Computed values

## BCT-zinc oxide
r²SCAN, at 300 K with vibrations results
r2SCAN volume at room temperature including vibrational effects: 12.44 Å³ per atom
observed: ZnO (P63mc): volume = 11.80 Å³/atom (diffraction)

## Li1 Ni3 (Pm-3m)
r²SCAN, at 300 K with vibrations results
r2SCAN volume at room temperature including vibrational effects: 10.69 Å³ per atom